Formula; Space group; System; Theory; Remark; Result; experiment
tetragonal Cd2ZnSeTe2 (100) surface; No. 119; 8.8 Å thick film; optB88-vdW; -; VBM depth below vacuum 5.5 eV; -
monoclinic Cs3IrF6 (010) surface; No. 12; 9.6 Å thick film; HSEsol+SOC; -; VBM depth below vacuum 4.4 eV; -
monoclinic Ta3NbV; No. 12; -; AM05; doubtful: it includes the strain energy of another functional's geometry; heat of formation 0.0 eV per atom; -
CaAu7; Fm-3m; neutral Au vacancy (next to 12 Au), 32-atom cell, Au-rich; SevenNet-l3i5 (machine-learned potential); -; formation energy 0.5 eV; -
orthorhombic In4Al3As4Sb3; No. 44; -; r²SCAN; -; "theoretical width of the largest electronic gap close to EF 0.486 eV; theoretical energy separation between the highest filled and lowest empty states 0.486 eV"; -
V2MoMn; Fm-3m; (110) surface, 6.2 Å film; PBEsol+SOC; -; "density of states N(E) averaged over approximately EF ± 0.2 eV 1.170 states/eV per atom; largest atomic spin magnetic moment 1.633 μ_B; maximum on-site orbital magnetic moment (absolute value) 0.009 μ_B"; -
cubic Ti6PdSb; No. 200; -; BLYP; -; density of states N(E) averaged over approximately EF ± 0.4 eV 1.204 states/eV per atom; -
tetragonal Ba2Ag2CoO2Se2 (100) surface; No. 139; 8.1 Å thick film; r²SCAN; doubtful: the cell isn't fully relaxed; theoretical E_gap 0.0 eV; bulk Ba2Ag2CoO2Se2 (I4/mmm): band gap = 1.49 eV (optical)
tetragonal FeCoPt4Ni4; No. 99; -; PET-OMat-S (machine-learned potential); -; "shear modulus (VRH average) 80.79 GPa; VRH Young's modulus 212.9 GPa; elastic stiffness coefficient c11 326.7 GPa; elastic stiffness coefficient c12 107.4 GPa; elastic stiffness coefficient c13 161.0 GPa; elastic stiffness coefficient c33 239.7 GPa"; -
monoclinic ordered Sb2S1.5Te1.5; No. 10; 2D form, 1-layer slab; HSE06+D3(BJ); -; electron affinity χ 4.9 eV; -
tetragonal NbF4 (niobium(IV) fluoride); No. 139; 2D form, 1-layer slab; r2SCAN+D3(BJ); -; "mean distance to the closest neighbouring atom 1.934 Å; separation of the outermost nuclei along the surface normal 3.719 Å; cell length a 4.092 Å"; -
monoclinic HfPt4S2Se8; No. 8; 2D form, 1-layer slab; HSEsol; -; VBM depth below vacuum 5.8 eV; -
hexagonal Zr3Hf3Ge2P; No. 189; -; PET-OMAD-S (machine-learned potential); -; heat of formation -0.9 eV per atom; -
hexagonal Ta4InC2As; No. 187; neutral arsenic-site vacancy (VAs), 32-atom supercell; r²SCAN; -; density of states N(E) averaged over approximately EF ± 0.4 eV 0.383 states/eV per atom; -
trigonal YPdTl; No. 157; gold at the thallium position (AuTl), 1 of 9 replaced; r²SCAN; -; energy of substitution -0.4 eV; -
rhombohedral Tl2MnSnCl6 (11-20) surface; No. 148; 11.1 Å thick film; BEEF-vdW; not the ground state; net spin moment 0.5 μB/atom; -
FeAsSe; P21/c; (010) surface, 8.7 Å film; r²SCAN; -; work function Φ 4.7 eV; -
monoclinic Ir2NiRu5Cu4; No. 8; -; HSE06; -; heat of formation 0.2 eV per atom; -
rhombohedral FePd3 (11-20) surface; No. 166; 8.2 Å thick film; PBEsol; -; net spin moment 1.0 μB/atom; -
Ag2ZnBr4; P-42m; -; BLYP; -; "elastic stiffness coefficient c33 22.69 GPa; elastic stiffness coefficient c44 8.29 GPa; maximum phonon frequency at Γ (simulation cell) 189.4 cm^-1; polycrystalline Poisson's ratio ν (Hill average) 0.386; longitudinal wave velocity of the polycrystalline aggregate 2.361 km/s; polycrystalline shear wave velocity 1.018 km/s"; -
Ba2LaNbO6; C2/m; -; optB88-vdW; -; "theoretical width of the largest electronic gap close to EF 3.136 eV; theoretical energy separation between the highest filled and lowest empty states 3.136 eV"; -
MgBiS2Br; -; (100) surface slab, about 13 Å thick, orientation given in the ordered crystal's axes, with indium in place of the outermost bismuth; PBEsol; -; "mean distance to the closest neighbouring atom 2.495 Å; separation of the outermost nuclei along the surface normal 12.07 Å; nearest-neighbour separation between a substitutional atom and the host film 2.410 Å"; -
Ba2RuAlO6; R-3m; neutral Ru-on-Al antisite (site 2 of 2), 40-atom cell; r²SCAN; "not the ground state; doubtful"; "total magnetization of the cell 11 μ_B; largest atomic spin magnetic moment 1.690 μ_B"; -
orthorhombic InB4P5; No. 44; silicon at the indium position (SiIn), 1 of 5 replaced; r²SCAN; -; density of states N(E) averaged over approximately EF ± 0.4 eV 0.095 states/eV per atom; -
trigonal Hf6FeGe2; No. 157; neutral hafnium-site vacancy (VHf) (14-fold site), 27-atom simulation cell, with respect to the elemental phases; PBEsol; -; formation energy 2.8 eV; -
CrAl4; -; (101) surface slab, approximately 12 Å in thickness, {215}-oriented in the parent tetragonal frame, gold in place of the outermost aluminum; vdW-DF-cx; -; work function Φ 4.7 eV; -
tetragonal CaMgAg5 (100) surface; No. 119; 3.5 Å thick film; r²SCAN; doubtful; work function Φ 4.2 eV; -
orthorhombic Fr2ZnCdSb2; No. 38; -; HSE06; -; volume 40 Å³/atom; -
tetragonal TiBi4 (101) surface; No. 124; 8.9 Å thick film; PBEsol; -; "mean distance to the closest neighbouring atom 2.850 Å; extent of the slab's atomic coordinates along the surface normal 7.137 Å; closest atom–atom distance 2.753 Å"; -
ilmenite-type zinc metasilicate; -; iron at the silicon position (FeSi), 1 of 8 replaced; r²SCAN; doubtful; "average bond length at the dopant site (6 nearest neighbors) 1.921 Å; lattice volume change on a per-atom basis 1.396 %"; -
GeAs2Te4; C2/m; -; mBJ; -; theoretical E_gap 0.3 eV; -
tetragonal YTaGe; No. 139; neutral tantalum-site vacancy (VTa), 30-atom supercell; r²SCAN; -; density of states N(E) averaged over approximately EF ± 0.4 eV 0.819 states/eV per atom; -